Simulation summary

* monoclinic ordered GeS₀.₅Se₀.₅ in P2₁/m, two-dimensional crystal, 2 ML: r²SCAN (remark: doubtful) electron effective mass 0.24 m_e
* Pb2ZrTiO6 in Amm2, (010) surface, 16.1 Å film: PBE calculated smallest direct gap 2.514 eV
* rhombohedral La₂GaAlO₆ in R3̄, point defect Ba_La, 1/6 substitution: HSE06 calculated widest gap near the Fermi level 5.726 eV, calculated gap between filled and empty levels 0.000 eV
* olivine LiFeAsO₄ in Pnma: CHGNet 0.3.0 (machine-learned potential) (remark: not the ground state) shear modulus (Hill average) 20.69 GPa, Young's modulus (Hill average) 55.54 GPa, highest zone-centre vibration of the computed cell 779.2 cm⁻¹, Poisson's ratio (Hill average) 0.342, longitudinal speed of sound in a polycrystal 4.590 km/s, transverse speed of sound in a polycrystal 2.248 km/s
* tetragonal CoPt₃Ni₂ in P4/mmm, (110) face, 3.8-Å-thick slab: PBEsol surface energy 2.46 J/m2
* tetragonal HfGeSn₂O₈ in I4̄m2: MACE-MPA-0+D3(BJ) (machine-learned potential) highest zone-centre vibration of the computed cell 914.5 cm⁻¹
* AlB2-type HfB₂ in P6/mmm, point defect Cl_B, 1/16 substitution: r²SCAN density of states within about 0.4 eV of the Fermi level 0.246 states/eV per atom
* SnGe2SeTe2 in P3m1, (11-20) surface, 8.4 Å film: HSE06@PBE ionization potential 5.01 eV
* tetragonal ordered In₀.₂₅Ga₀.₇₅Te in I4̄2m: r²SCAN (remark: doubtful: it includes the strain energy of another functional's geometry) energy of mixing from InTe and GaTe in the I4/mcm structure 30.81 meV/atom
* γ-SnF₂ in P4₁2₁2, (001) face, 12.4-Å-thick slab: MS2 ionization potential 5.84 eV
* orthorhombic MgScB₄ in Pmmm, point defect Sc_Mg⁰, 24-atom simulation cell, with respect to the elemental phases: PBEsol formation energy -2.13 eV
* trigonal Ti₂HfCN₂ in P3m1: PBE density of states within about 0.4 eV of the Fermi level 0.360 states/eV per atom
* Sc5AlN6 in P2/m, O substituting for N (site 3 of 4), 1 in 12: LDA substitution energy -3.05 eV
* orthorhombic CsCNS in Pnma, (100) face, 12.3-Å-thick slab: HSE06@PBE electron affinity 1.12 eV
* monoclinic As₂Te₃ in C2/m, two-dimensional crystal, 1 ML: PBE+D3(BJ) ionization potential 4.69 eV
* cubic ordered Al₀.₇₅Ga₀.₂₅N in Pm3̄m, point defect V_Al⁰, calculated in a cell of 32 atoms: PBE0 (remark: doubtful: the moment doesn't fit the electron count, so bands are partly filled on this k-mesh) calculated widest gap near the Fermi level 2.919 eV, calculated gap between filled and empty levels 0.000 eV, net spin moment of the cell 1.247 μB, largest spin moment on one atom 0.099 μB [lab value: Al0.75Ga0.25N (alloy, P63mc): band gap = 5.2 eV (film, doped, 295 K, photoluminescence)]
* dolomite-type SrB₂SnO₆ in R3̄, point defect In_Sn, 1/4 substitution: r2SCAN+rVV10 substitution energy 2.48 eV
* rock-salt InN, point defect V_N⁰, 32-atom host supercell, N-rich regime: MACE-MPA-0 (machine-learned potential) formation energy 0.91 eV
* orthorhombic PdPtCd₄Zn₂ in Pmm2, point defect V_Cd⁰ (site 1 of 4), calculated in a cell of 32 atoms: PBE mean outward shift of the defect site's first shell of neighbours -0.103 Å, largest shift of a host atom 0.279 Å
* NbSSe, Ta substituting for Nb in a sheet, under +1% of biaxial strain in its plane, 25% Ta: optB88-vdW (remark: doubtful) work function 5.89 eV
* monoclinic InGaAl₂O₆ in Cm: MACE-MPA-0 (machine-learned potential) (remark: doubtful: it relaxed to a cell whose proportions differ from the given one's by over 8%) volume 11.0 Å³/atom
* orthorhombic Ni₃Cu₃Sn₂ in Pmm2, point defect Zn_Cu (site 2 of 2), 1/12 substitution: PBEsol substitution energy 0.07 eV
* hexagonal HfSe₂ in P6₃/mmc, two-dimensional crystal, 3 ML: PBE+D3(BJ) calculated smallest direct gap 0.927 eV [lab value: bulk HfSe2 (1T, P-3m1): smallest direct gap = 2.02 eV (reflectivity)]
* PdTa2S4Se2, sheet: PBEsol lattice constant a 3.268 Å, lattice constant b 18.23 Å, height between the outermost atoms 3.811 Å
* rock-salt NaCl in Fm-3m, (001) surface, 8.4 Å film: PBE ionization potential 6.71 eV [lab value: NaCl (Fm-3m): ionisation energy = 8.54 eV (photoelectric threshold)]
* monoclinic Zn₂InGaAl₂O₈ in C2/m: LDA (remark: doubtful) hole mass (harmonic mean over directions) 2.071 m_e
* hexagonal WMo₂C₃ in P6̄m2, point defect Nᵢ⁰, 24-atom simulation cell, with respect to the elemental phases: PBE (remark: doubtful: it includes the strain energy of another functional's geometry) formation energy 4.38 eV
* cubic Ge₃N₄ in I4̄3d, point defect Al_Ge, 1/12 substitution: PBEsol lattice constant a 6.819 Å, mean distance from the doped site to its 4 nearest neighbours 1.865 Å, change in volume per atom 0.347 %
* monoclinic ordered PtGe₀.₃₇₅Si₀.₆₂₅ in Cm, point defect As_Si (next to 6 Pt and 2 Si), 20% As-doped: r²SCAN density of states within about 0.4 eV of the Fermi level 0.286 states/eV per atom
* GeSi3C3Sn in Cm: PBE (remark: doubtful: it includes the strain energy of another functional's geometry) formation energy 0.31 eV/atom
* monoclinic Pt₄S₂SbSe₅ in Cm, two dopants in close proximity: PET-MAD-S 1.6 (machine-learned potential) (remark: doubtful: it includes the strain energy of another functional's geometry) interaction energy of the pair (negative for attraction) -0.251 eV
* VSSe in P3m1, sheet, 1 layer: SevenNet-l3i5 (machine-learned potential) (remark: doubtful: it includes the strain energy of another functional's geometry) formation energy -0.75 eV/atom